Simulation summary

| formula | symmetry | theory | cell volume per atom [A^3/atom] | measured |
|---|---|---|---|---|
| La₂OSn₂Y₂ | I4/mmm | r²SCAN | 27 | - |
| GaMg | P1̄ | r²SCAN | 19 | GaMg (I41/a): volume 19.16 Å³/atom (diffraction) |
| Pb7S5Se2 | P-1 | SevenNet-l3i5 (machine-learned potential) | 28 | - |
| Cd₃Cu₂PtY₃ | P6̄2m | MS-B86bl | 21 | - |
| SrMg2AsP | Cmmm | GGA-PBEsol | 23 | - |
| Ni₃Sb | Pm3̄m | GGA-PBEsol | 12 | Ni3Sb (Pmmn): volume 13.02 Å³/atom (diffraction) |
| BeHgMgS₃ | P3m1 | GGA-PBEsol | 21 | - |
| AgB₂C₈CuN₈ | F4̄3m | HSE | 18 | - |